Q: What does PBE give for Pb2SnO4 (P42/mbc) (at 6 GPa)?
A: The V/N is 16.7 Å^3/atom.

Task: estimate the MACE-MPA-0 (machine-learned potential) result for Pt3Ru5 (P-6m2) (+1% biaxial strain in the (0001) plane).
Answer: V/N 14.7 Å^3/atom

Task: estimate the r2SCAN result for Ga3P2As (I-4m2).
Answer: V/N 21.0 Å^3/atom

Q: What does LDA give for Ge2As2Te5 (P-3m1) (+0.5% uniaxial strain along [11-20])?
A: The V/N is 25.8 Å^3/atom.

Task: estimate the PET-OMat-S (machine-learned potential) result for PtMo (P-6m2) (-1% biaxial strain in the (0001) plane).
Answer: V/N 15.3 Å^3/atom

Task: estimate the PBE result for TaSiC2 (P6_3mc).
Answer: V/N 12.5 Å^3/atom

Q: What does PBE give for ordered Sc0.5In0.5N (R-3m) (at 4 GPa)?
A: The V/N is 12.0 Å^3/atom.

Q: What does PBEsol give for Hg3CdMgS5 (Imm2)?
A: The V/N is 24.6 Å^3/atom.

Q: What does PET-OMat-S (machine-learned potential) give for Ga2AlIn3P6 (P31m) (+1% biaxial strain in the (0001) plane)?
A: The V/N is 24.0 Å^3/atom.

Task: estimate the r2SCAN+D3(BJ) result for germanium carbide (GeC) (P6_3/mmc).
Answer: V/N 10.3 Å^3/atom

Q: What does rev-vdW-DF2 give for SnZnO2 (P4/nmm)?
A: The V/N is 17.1 Å^3/atom.

Task: estimate the PBEsol result for CdZn5S6 (P3m1) (+3% biaxial strain in the (0001) plane).
Answer: V/N 20.9 Å^3/atom

Q: What does vdW-DF-cx give for ordered RuGe0.75Sn0.25 (R3)?
A: The V/N is 15.2 Å^3/atom.

Task: estimate the vdW-DF-cx result for BiAsS2 (P3m1).
Answer: V/N 24.0 Å^3/atom

When Si (Fd-3m) is measured, the volume is 20.02 Å³/atom (298 K, diffraction).
Task: estimate the WC result for R8 elemental silicon.
Answer: V/N 17.9 Å^3/atom

Experiment gives AgAlTe2 (I-42d) a volume of 29.31 Å³/atom (diffraction).
Task: estimate the PW91 result for AgAlTe2 (P-3m1).
Answer: V/N 25.4 Å^3/atom

Q: What does PBEsol give for Hf3TiC3N (R3m) (+0.5% biaxial strain in the (0001) plane)?
A: The V/N is 11.6 Å^3/atom.

Q: What does MACE-MPA-0 (machine-learned potential) give for ordered Cd0.8Hg0.2Te (Imm2)?
A: The V/N is 36.9 Å^3/atom.

Q: What does PBE+D3(BJ) give for ordered ReS1.5Te0.5 (P3m1)?
A: The V/N is 18.5 Å^3/atom.

Task: estimate the PET-OMat-S (machine-learned potential) result for ordered CsBa1.5Sr1.5 (R3m).
Answer: V/N 67.2 Å^3/atom

As measured, Nb2O5 (C2/c) has a volume of 11.91 Å³/atom (diffraction).
Task: estimate the SevenNet-l3i5 (machine-learned potential) result for niobia (Nb2O5) (C2/m).
Answer: V/N 19.0 Å^3/atom

Task: estimate the revTPSS result for ordered Hf0.5Zr0.5O2 (R-3m).
Answer: V/N 10.9 Å^3/atom

Task: estimate the PBEsol result for PdPtFeMn (Cmmm) (+1% biaxial strain in the (001) plane).
Answer: V/N 14.0 Å^3/atom

Q: What does PBE+D3(BJ) give for AlB7P8 (P-6m2)?
A: The V/N is 16.8 Å^3/atom.

Task: estimate the LDA result for Sc6GaC2Bi (P4/mmm) (+3% uniaxial strain along [001]).
Answer: V/N 17.7 Å^3/atom

Q: What does optB88-vdW give for VWHfC3 (P-3m1)?
A: The V/N is 10.5 Å^3/atom.

Task: estimate the LDA result for ordered Sn0.75Ge0.25O (Cm) (at 8 GPa).
Answer: V/N 14.0 Å^3/atom

As measured, MgTe (P63mc) at ambient pressure has a volume of 33.00 Å³/atom (diffraction).
Q: What does PBE give for NiAs-type magnesium telluride (at 3 GPa)?
A: The V/N is 25.2 Å^3/atom.

Task: estimate the optB88-vdW result for Ge3Sc2Se3Te3 (C2/m).
Answer: V/N 26.4 Å^3/atom

Task: estimate the PET-MAD-S 1.6 (machine-learned potential) result for GaY3C (Pm-3m).
Answer: V/N 22.8 Å^3/atom

Q: What does PET-OMAD-S (machine-learned potential) give for ordered Sn0.5Si0.5C (P3m1)?
A: The V/N is 13.1 Å^3/atom.

Task: estimate the PET-MAD-S 1.6 (machine-learned potential) result for Ta8CN7 (Pm).
Answer: V/N 13.1 Å^3/atom